DFT results

orthorhombic Co2NiSi2Ti (space group Pmc21, orthorhombic), 1/1 SL by PET-OMat-S (machine-learned potential) => formation energy per atom -0.60 eV/atom
tetragonal Ga2LaPd2 (space group P4/nmm, tetragonal) by DFT-PBE => formation energy per atom -0.83 eV/atom
tetragonal AuMg2Ni (space group P4/mmm, tetragonal) by DFT-PBE => formation energy per atom -0.37 eV/atom
tetragonal NbP (space group I41md, tetragonal) by DFT-r2SCAN => formation energy per atom -1.07 eV/atom
MnFeW2Si4 (space group Pmc21), 2 + 2 superlattice by DFT-PBE (remark: doubtful: it includes the strain energy of another functional's geometry) => formation energy per atom -0.03 eV/atom
tetragonal AgCuSn (space group I4/mmm, tetragonal) by DFT-PBEsol => formation energy per atom 0.01 eV/atom
Nb3Sb (space group Pm-3n) by PET-OMat-S (machine-learned potential) => formation energy per atom -0.26 eV/atom
tetragonal GaLaPd2Sb (space group P4/nmm, tetragonal), 1/1 SL by rVV10 (remark: doubtful: it includes the strain energy of another functional's geometry) => formation energy per atom -0.82 eV/atom
orthorhombic AgAuCuIn (space group Pmm2, orthorhombic), 2/2 SL by MACE-MPA-0 (machine-learned potential) => formation energy per atom 0.00 eV/atom
BrCl2CsSn perovskite (space group P4/mmm, tetragonal) by DFT-PBEsol => formation energy per atom -1.45 eV/atom
tetragonal CaCoO2 (space group P4/mmm, tetragonal) by WC (remark: doubtful: it includes the strain energy of another functional's geometry) => formation energy per atom -1.94 eV/atom
SSeZr, free-standing 2D crystal by optB88-vdW (remark: doubtful: it includes the strain energy of another functional's geometry) => formation energy per atom -1.57 eV/atom
trigonal ordered Cd0.75Hg0.25Se0.25S0.25Te0.5 (space group P3m1, trigonal), 1/1 SL by DFT (LDA) => formation energy per atom -0.38 eV/atom
monoclinic ordered Sn0.25Ge0.75Se0.5S0.5 (space group Pm, monoclinic) by SCAN (remark: doubtful: it includes the strain energy of another functional's geometry) => formation energy per atom -0.27 eV/atom
hexagonal Au3Mg (space group P63/mmc, hexagonal) by MACE-MPA-0 (machine-learned potential) => formation energy per atom -0.40 eV/atom
orthorhombic ordered Al0.5Ga0.5P0.75As0.25 (space group Amm2, orthorhombic), 1/1 SL by AM05 (remark: doubtful: it includes the strain energy of another functional's geometry) => formation energy per atom -0.44 eV/atom
SnGeSi4 (space group I-4m2), 1 + 1 superlattice by DFT-PBE => formation energy per atom 0.10 eV/atom
tetragonal AgCu2In (space group P4/mmm, tetragonal) by DFT-PBE => formation energy per atom 0.05 eV/atom
SSeTi, free-standing 2D crystal by rev-vdW-DF2 => formation energy per atom -1.26 eV/atom
A15 IrMo3 by SCAN (remark: doubtful: it includes the strain energy of another functional's geometry) => formation energy per atom -0.13 eV/atom
CdZn3Se2Te2 (space group P3m1) by PET-OMat-S+D3(BJ) (machine-learned potential) => formation energy per atom -0.45 eV/atom
antiperovskite CdCNi3 (space group Pm-3m) by LAK (remark: doubtful: it includes the strain energy of another functional's geometry) => formation energy per atom 0.12 eV/atom
orthorhombic SSeSr (space group Cmmm, orthorhombic), 1/1 SL by DFT-PBEsol => formation energy per atom -1.28 eV/atom
trigonal BInN2 (space group P3m1, trigonal) by PW91 => formation energy per atom -0.01 eV/atom
trigonal HgPbSTe (space group P3m1, trigonal) by PBE+D3 (remark: doubtful: it includes the strain energy of another functional's geometry) => formation energy per atom -0.24 eV/atom
BiInSeTe2, sheet by PBEsol+D3 (remark: doubtful: it includes the strain energy of another functional's geometry) => formation energy per atom -0.21 eV/atom
monoclinic Co4Cu2NiPt (space group P2/m, monoclinic), 1/1 SL by DFT-PBEsol => formation energy per atom 0.10 eV/atom
tetragonal perovskite KNbO3 by DFT-PBEsol (remark: doubtful: it includes the strain energy of another functional's geometry) => formation energy per atom -2.71 eV/atom; vs experiment: KNbO3 (orthorhombic perovskite, Amm2): formation enthalpy -1336 kJ/mol (powder, 298 K, oxide melt solution calorimetry with thermochemical cycle)
monoclinic ordered Mo0.5W0.5GeSi (space group C2/m, monoclinic), 2/2 SL by DFT (LDA) => formation energy per atom -0.30 eV/atom
cubic Laves phase V2Zr by PET-OMat-S (machine-learned potential) => formation energy per atom 0.04 eV/atom
trigonal PbS4SnTa2 (space group P-3m1, trigonal), 1/1 SL by rSCAN (remark: doubtful: it includes the strain energy of another functional's geometry) => formation energy per atom -0.98 eV/atom
hexagonal NW (space group P63/mmc, hexagonal) by PET-OMat-S (machine-learned potential) => formation energy per atom -0.28 eV/atom; vs experiment: NW (phase not stated): formation enthalpy -24 kJ/mol